1. Mn5B2Sn [I4/mcm]: DFT-PBEsol formation energy -0.14 eV per atom
2. monoclinic C5H5NO3S [P2_1/c, no. 14], at 4 GPa: r2SCAN+D3(BJ) volume 8.3 Å³ per atom [expt.: C5H5NO3S (P21/c) at ambient pressure: volume 10.26 Å³/atom (298 K, diffraction)]